Q: What does DFT (PBEsol) give for Ag3AuAl (Cm)?
A: The mass density is 11.10 g cm⁻³, the average nearest-neighbour interatomic distance is 2.672 Å, the lattice parameter along the a axis is 9.713 Å, the b lattice parameter is 3.059 Å, the cell parameter along the c axis is 7.032 Å and the lattice parameter β (conventional cell) is 128.3 deg.

Q: What does WC give for SrCaO2 (I41/amd) (remark: doubtful: it includes the strain energy of another functional's geometry)?
A: The relative energy vs. the R3̄m polymorph is 6.18 meV/atom.

Task: estimate the optB88-vdW result for rhombohedral P₂Ru₃Ti₂ (No. 160).
Answer: calculated direct band gap 0.867 eV

Task: estimate the PET-MAD-S 1.6 (machine-learned potential) result for orthorhombic HgPb₃Te₄ (No. 65).
Answer: enthalpy of formation -0.39 eV atom⁻¹

Task: estimate the HISS result for MgZn2Te3 (Imm2).
Answer: calculated direct band gap 2.884 eV

Task: estimate the DFT (PBEsol) result for triclinic AlInLi₂S₃Se (No. 1) (biaxial ε∥ = +0.8%, (001) plane) (remark: without LO-TO splitting).
Answer: maximum zone-center phonon frequency (no LO-TO splitting) 427 cm^-1

Q: What does HSE06 hybrid DFT give for orthorhombic K₃LiO₂ (No. 72)?
A: The mass density is 2.173 g cm⁻³, the average nearest-neighbour interatomic distance is 2.240 Å, the lattice parameter along the a axis is 6.000 Å, the b lattice parameter is 11.76 Å, the cell parameter along the c axis is 6.771 Å and the average of the 2 shortest interatomic distances from the Li site is 1.852 Å.

Task: estimate the r2SCAN meta-GGA result for monoclinic Li₃TaO₄ (lithium orthotantalate) (No. 12).
Answer: mean atomic volume 9.3 Å³ per atom
Measurements on Li3TaO4 (C2/c) find a volume of 9.39 Å³/atom (diffraction).

Q: What does HSE06 hybrid DFT give for trigonal MoV₅ (No. 164) ((0001) biaxial strain, ε∥ = +2.4%, ε⊥ = 0)?
A: The calculated bandgap energy is 0.00 eV.

Q: What does DFT-LDA give for cubic AlVO₄ (aluminium vanadate) (No. 216) (biaxial ε∥ = -1%, (001) plane)?
A: The lowest q = 0 optical phonon frequency ν_opt (minus sign if imaginary) is -57.08 cm^-1.

Q: What does r2SCAN meta-GGA give for monoclinic Bi₃Ge₂Mg₂P (No. 5) ([001], [010] shear strain component = +4.5%)?
A: The lowest q = 0 optical phonon frequency ν_opt (minus sign if imaginary) is 29.31 cm^-1.

Q: What does r2SCAN meta-GGA give for Ga2SiSe (I-42d)?
A: The calculated bandgap energy is 1.38 eV.